Computed values

At the MACE-MPA-0 (machine-learned potential) level, VZn3 (space group Fmmm) shows an atomic volume of 14.1 Å³/atom. Experiment gives VZn3 (Pm-3m) a volume of 14.24 Å³/atom (diffraction).
At the r²SCAN+D3(BJ) level, rhombohedral tin monophosphide (SnP) (space group R-3m, no. 166) shows an atomic volume of 26.7 Å³/atom.
At the GGA-PBEsol level, trigonal CsHNaP (space group P3m1, no. 156) shows an atomic volume of 26.2 Å³/atom.
According to rVV10, triclinic Au2P2S3Se (space group P1, no. 1) has an atomic volume of 23.1 Å³/atom.